PBE+D3(BJ) run on Al2AsSb (space group R3m), -1.5% biaxial strain in the (0001) plane finished: V/N = 25.2 A^3/atom
GGA-PBEsol run on niobium dioxide (NbO2) (space group C2/m), uniaxial strain ∥ [001]: -4.5% finished: V/N = 13.2 A^3/atom [lab value: unstrained NbO2 (I41/a): volume = 11.72 Å³/atom (diffraction)]
GGA-PBEsol run on V6GaSi (space group Pm-3) finished: V/N = 12.9 A^3/atom
GGA-PBE run on Ba2TiPbO6 (space group P4/mmm), at 10 GPa finished: V/N = 13.7 A^3/atom